Computed values

HfZr (Cmmm) (at 1.5 GPa) was studied in RPBE, where its electronic density of states near the Fermi level (within about 0.2 eV) equals 1.649 states/eV per atom and its ⟨v_F⟩ equals 3.492 10⁵ m/s.
Within GGA-PBE, MnIr3 (P63/mmc) (remark: not the ground state) is found to have an electronic density of states near the Fermi level (within about 0.2 eV) of 0.969 states/eV per atom, a spin polarization near E_F of 51.63 % and a largest atomic spin magnetic moment of 2.097 Bohr magnetons.
Within r2SCAN meta-GGA, TiSnNbSe6 (Cm) is found to have an electronic density of states near the Fermi level (within about 0.2 eV) of 0.300 states/eV per atom.
gallium-I was studied in r²SCAN+D3(BJ), where its electronic density of states near the Fermi level (within about 0.2 eV) equals 0.190 states/eV per atom.
Within optB88-vdW, SiTe3S (Cm) is found to have an electronic density of states near the Fermi level (within about 0.2 eV) of 0.309 states/eV per atom.
Within DFT-LDA, TaTe₂ (tantalum ditelluride) (P6₃/mmc) is found to have an electronic density of states near the Fermi level (within about 0.2 eV) of 0.750 states/eV per atom.
Within GGA-PBEsol, CuIrTi₂ (P4/mmm) is found to have an electronic density of states near the Fermi level (within about 0.2 eV) of 0.910 states/eV per atom and a ⟨v_F⟩ of 2.092 10⁵ m/s.
Co₂CaP₂ (I4/mmm) was studied in PBE+D2, where its electronic density of states near the Fermi level (within about 0.2 eV) equals 0.566 states/eV per atom, its spin polarization near E_F equals 29.54 % and its largest atomic spin magnetic moment equals 0.543 Bohr magnetons. In the lab, it shows an ordered moment of 0.32 μB (for Co, by neutron diffraction, on a powder).